DFT results

rhombohedral ordered ZnS₀.₅Se₀.₅(112̄0) surface (#160), thickness t = 7.9 Å | HSE06 | calculated band gap 3.2 eV
orthorhombic Cs₂O(0 0 1) surface (#58), thickness t = 10.5 Å | HSEsol | calculated band gap 1.2 eV; vs experiment: bulk Cs2O (R-3m): band gap = 1.65 eV (powder, 4.2 K, optical absorption)
tetragonal Ca₂Pb₃SnSb₂ (#115) | r²SCAN | calculated band gap 0.0 eV
CdHgTe2 (R3m) | LAK | calculated band gap 0.3 eV